ThCr2Si2-type BaCo2As2 by RPBE -> electronic density of states near the Fermi level (within about 0.2 eV) 0.689 states/eV per atom, spin polarization near E_F 29.85 %, highest spin magnetic moment among all atomic sites 0.593 μB
Mo2GaC MAX phase (P63/mmc) by PBEsol -> electronic density of states near the Fermi level (within about 0.2 eV) 0.558 states/eV per atom
TiTa2Nb2N5 (C2/m), +3% biaxial strain in the (010) plane, other dimensions held by r²SCAN+SOC -> electronic density of states near the Fermi level (within about 0.2 eV) 0.355 states/eV per atom
Cu3Zn2Al5 (Cm), -2.4% uniaxial strain along [001] by PBEsol -> electronic density of states near the Fermi level (within about 0.2 eV) 0.237 states/eV per atom, strain energy per atom 1.922 meV/atom, axial stress under uniaxial loading (tensile positive) -2.099 GPa
Ag (Fm-3m) by r²SCAN -> electronic density of states near the Fermi level (within about 0.2 eV) 0.258 states/eV per atom, mean magnitude of the group velocity on the Fermi surface 14.71 10⁵ m/s, isotropic shear modulus μ (Hill approximation) 29.97 GPa, Young's modulus (Voigt–Reuss–Hill average) 82.07 GPa, elastic constant C11 125.9 GPa, elastic constant C12 94.15 GPa; vs experiment: shear modulus 28 GPa (approximate), Young's modulus 80 GPa (bulk), C11 124 GPa (single crystal, 300 K), C12 89.7 GPa (fcc, single crystal, 298 K)
FeNiO2 (P4/mmm), -0.75% isotropic strain within the (001) plane by PBE -> electronic density of states near the Fermi level (within about 0.2 eV) 0.949 states/eV per atom, mean magnitude of the group velocity on the Fermi surface 1.287 10⁵ m/s, spin polarization near E_F -93.18 %, highest spin magnetic moment among all atomic sites 3.688 μB
TaRuIrCo (Pmmm) by vdW-DF-cx -> electronic density of states near the Fermi level (within about 0.2 eV) 0.864 states/eV per atom, mean magnitude of the group velocity on the Fermi surface 3.855 10⁵ m/s
BaSrZnAs2 (P3m1) by PBEsol (remark: doubtful) -> electronic density of states near the Fermi level (within about 0.2 eV) 0.172 states/eV per atom
FePtNi2 (Pmm2) by r²SCAN -> electronic density of states near the Fermi level (within about 0.2 eV) 0.834 states/eV per atom, mean magnitude of the group velocity on the Fermi surface 3.068 10⁵ m/s, spin polarization near E_F -62.03 %, highest spin magnetic moment among all atomic sites 3.314 μB
ordered Cd0.6Zn0.4O (R-3m), uniaxial strain ∥ [0001]: +2%, transverse dimensions constant by PW91 (remark: doubtful) -> electronic density of states near the Fermi level (within about 0.2 eV) 0.024 states/eV per atom
Cs2AuBiI6 (P4/mmm) by PBEsol (remark: doubtful) -> electronic density of states near the Fermi level (within about 0.2 eV) 0.200 states/eV per atom
niobium(IV) sulfide, isolated sheet by WC -> electronic density of states near the Fermi level (within about 0.2 eV) 0.929 states/eV per atom
B2 NbRu (Pm-3m) by r²SCAN -> electronic density of states near the Fermi level (within about 0.2 eV) 1.476 states/eV per atom, mean magnitude of the group velocity on the Fermi surface 3.267 10⁵ m/s
TiAl3-type NbGa3 by PBE -> electronic density of states near the Fermi level (within about 0.2 eV) 0.164 states/eV per atom, mean magnitude of the group velocity on the Fermi surface 3.386 10⁵ m/s
PdTe2 (P-3m1) by PBE+D3(BJ) -> electronic density of states near the Fermi level (within about 0.2 eV) 0.482 states/eV per atom, mean magnitude of the group velocity on the Fermi surface 6.790 10⁵ m/s
Pb2Au (I4/mcm) by LDA -> electronic density of states near the Fermi level (within about 0.2 eV) 0.347 states/eV per atom
ThPt2Si2 (P4/nmm), -3% isotropic strain within the (001) plane by SCAN -> electronic density of states near the Fermi level (within about 0.2 eV) 0.341 states/eV per atom
Ca3TiCAs2 (P-6m2), external pressure of 1 GPa by optB88-vdW (remark: not the ground state) -> electronic density of states near the Fermi level (within about 0.2 eV) 0.582 states/eV per atom, spin polarization near E_F 6.66 %, highest spin magnetic moment among all atomic sites 0.686 μB
SnC (Fm-3m) by PBEsol -> electronic density of states near the Fermi level (within about 0.2 eV) 0.422 states/eV per atom, mean magnitude of the group velocity on the Fermi surface 6.656 10⁵ m/s
Ti3NbSi2Ge2 (Pmmm), external pressure of 8 GPa by r²SCAN -> electronic density of states near the Fermi level (within about 0.2 eV) 0.526 states/eV per atom
Ga2AlN2Sb (Cm) by PBE -> electronic density of states near the Fermi level (within about 0.2 eV) 0.208 states/eV per atom
WP2 (Cmc21), +2.4% biaxial strain in the (001) plane, other dimensions held by PBE -> electronic density of states near the Fermi level (within about 0.2 eV) 0.212 states/eV per atom, strain energy per atom 23.50 meV/atom, mean in-plane stress σ_∥ (positive = tensile) 10.02 GPa
SnSTe (R3m) by PBEsol -> electronic density of states near the Fermi level (within about 0.2 eV) 0.594 states/eV per atom, mean magnitude of the group velocity on the Fermi surface 6.472 10⁵ m/s
NiZnInAs (P3m1), lattice fixed to that of NiZnInSb by PBE -> electronic density of states near the Fermi level (within about 0.2 eV) 0.472 states/eV per atom, mean magnitude of the group velocity on the Fermi surface 6.014 10⁵ m/s